First-principles data

MnS [R-3m], neutral Mn vacancy, 28-atom cell; PBE; mean outward shift of the defect site's first shell of neighbours 0.137 Å; largest shift of a host atom 0.151 Å
ordered PbSe0.25S0.75, isolated sheet; PBE; lattice constant a 3.971 Å; mean distance to the nearest neighbour 2.707 Å; height between the outermost atoms 1.615 Å; mean distance from Se to its 3 nearest neighbours 2.810 Å; mean distance from S to its 3 nearest neighbours 2.695 Å
CoWP [Pnma], (010)-oriented surface, 3.8 Å film; LDA; work function 4.69 eV
AlInGa6N8 [P1]; MACE-MPA-0 (machine-learned potential); energy of formation -0.56 eV/atom
calcite-type InBO3 [R-3c], neutral In vacancy, 40-atom cell, from the pure elements; MACE-MPA-0 (machine-learned potential); defect formation energy 8.58 eV
Co3ZnSi5 [P3m1], neutral silicon on the zinc site, 36-atom cell; PBE; density of states within about 0.4 eV of the Fermi level 0.471 states/eV per atom
RuIr [R-3m], (11-20) surface, 6.7 Å film; PBEsol; theoretical band gap 0.00 eV
orthorhombic germanium monosulfide, isolated sheet, 3 layers; LDA; electron affinity 3.72 eV; vs experiment: GeS (Pnma): electron affinity 4.11 eV (photoemission ionisation energy minus band gap)
Y2AlSi2 [C2/m], As substituting for Si, 1 in 14; r2SCAN+SOC (remark: doubtful: it includes the strain energy of another functional's geometry); substitution energy -0.87 eV
4H-gold, (0001)-oriented surface, 16.8 Å film; PBEsol; surface energy 0.96 J/m2; vs experiment: Au (Fm-3m): mean surface energy 1.4 J/m² (solid-vapor)
disilicon dinitride oxide [Cmc21], neutral nitrogen monovacancy, 30-atom cell; PBEsol; theoretical widest gap near the Fermi level 1.797 eV; theoretical gap between filled and empty levels 0.610 eV
NbWO4 [Cmmm]; r2SCAN; lattice constant a 6.993 Å; lattice constant b 7.056 Å; lattice constant c 2.771 Å; density 8.276 g/cm³; mean distance to the nearest neighbour 1.989 Å; shortest distance between two atoms 1.947 Å
ordered In0.5Ga0.5N [P3m1], (11-20)-oriented surface, 6.7 Å film; PBEsol; mean distance to the nearest neighbour 1.942 Å; distance between the film's outermost nuclei 5.347 Å; shortest distance between two atoms 1.849 Å
zinc-blende mercury telluride; PET-OMAD-S (machine-learned potential); longitudinal speed of sound in a polycrystal 2.497 km/s; transverse speed of sound in a polycrystal 1.052 km/s; elastic Debye temperature 108.6 K; vs experiment: longitudinal speed of sound 2.76 km/s (298 K), Debye temperature 142.8 K (from elastic constants, limit T to 0 K)
CoNiCu [Imm2], (010)-oriented surface, 9.0 Å film; r2SCAN; work function 4.54 eV
WRuO4 [Cmmm], (100)-oriented surface, 6.8 Å film; PBEsol; mean distance to the nearest neighbour 1.886 Å; distance between the film's outermost nuclei 6.659 Å; shortest distance between two atoms 1.778 Å